Calculated properties

Compound, Symmetry, System, experimental value, Method, Result
Cs2BeO2, P21/c, -, -, HSE06, formation energy from the elements -1.80 eV/atom
B-type Dy2O3, -, compare: structure, -, LDA against the same structure, ΔE (LDA) relative to the lower-lying structure reported for this attempt 11 meV/atom
CuLaS2, P2_1/c, -, volume = 20.70 Å³/atom (diffraction), r²SCANh, average volume per atom 20.8 A^3/atom
GdIrZn3Ga, Cmcm, -, -, r²SCAN+rVV10, formation energy from the elements -0.38 eV/atom
SrMgCu, Pnma, -, -, PBE, average volume per atom 26.0 A^3/atom
CoSr2H5, P4/nmm, "gap: HSE06, wavelength: 589, thickness: 500", -, "an independent-particle absorption spectrum (r²SCAN, shifted to HSE06's gap)", theoretical optical absorption edge minus bandgap 0.20 eV; variation of the optical absorption onset with polarisation 0.00 eV; α at λ = 589 nm 13.22 per μm; theoretical maximum solar cell efficiency for a film 500 nm thick 25.9 %; RI at 589 nm 1.89; Δn at 589 nm 0.457
Fe8C, I4/mmm, transition: Curie, -, "PBE force theorem, mean field", Curie temperature T_C in the mean-field approximation (force theorem) 1757 K
Ag6Ti2Li7, I4/mmm, -, -, PBEsol, formation energy from the elements -0.14 eV/atom
LiBe2, Fd-3m, -, -, r2SCAN, D_calc 1.35 g/cc; atomization energy per atom 2.94 eV/atom; total DOS at the Fermi energy 0.26 per eV per atom
Ca2Pt3O8, R-3m, -, -, PBE, D_calc 7.46 g/cc; atomization energy per atom 4.88 eV/atom
CaSiN2, P2_12_12_1, -, "CaSiN2 (orthorhombic, Pbca): optical gap = 4.16 eV (approximate value, diffuse reflection spectrum)", HSE06, theoretical smallest valence-to-conduction band separation at the same k-point 4.64 eV
BiRbF6, P6_3/mmc, -, -, r2SCAN, D_calc 3.08 g/cc; energy relative to competing phases 34 meV/atom; atomization energy per atom 3.37 eV/atom
Fe5Li3S8, P1, -, -, r2SCAN, formation energy from the elements -0.83 eV/atom
TlLi3, Fm-3m, -, -, r2SCAN, theoretical band gap E_g 0.00 eV
MgSr2Ge2O7, C2/c, -, -, r2SCAN, total magnetic moment per atom 0.00 μB/atom
Sn6Au3La2, I4mm, -, -, r2SCAN, formation energy from the elements -0.53 eV/atom
Ga3Ni9Ti4, Pm-3m, -, -, PBE, formation energy from the elements -0.48 eV/atom
MoTlCl4, C2/m, -, -, r²SCAN+rVV10, formation energy from the elements -1.26 eV/atom
CaFe2Cl6, C2/m, -, -, r²SCAN+U+rVV10, D_calc 2.85 g/cc; energy relative to competing phases 26 meV/atom
baddeleyite-type NbON, P2_1/c, -, NbON (P21/c): band gap = 2.1 eV (film), HSE06, theoretical band gap E_g 2.76 eV
perovskite VRbF3, -, -, volume = 14.63 Å³/atom (diffraction), PBE, average volume per atom 15.1 A^3/atom
NaTl-type LiZn, Fd-3m, -, -, r2SCAN, formation energy from the elements -0.21 eV/atom
Ta2Hf3Ca2O13, P-1, -, -, HSE06, theoretical band gap E_g 5.04 eV
Zn2CaAs2, P-3m1, -, -, DD-r²SCANH with spin-orbit coupling, energy by which the lowest direct gap exceeds the band gap with the DD-r2SCANH functional 0.00 eV